trigonal Cr2WO6 (P-31m, trigonal) | a learned potential, at 300 K with vibrations, on a structure that the potential relaxed and DFT didn't | vibrationally corrected equilibrium volume at 300 K (machine learning interatomic potential) 9.95 Å³/atom; vs experiment: Cr2WO6 (P42/mnm): volume = 10.28 Å³/atom (diffraction)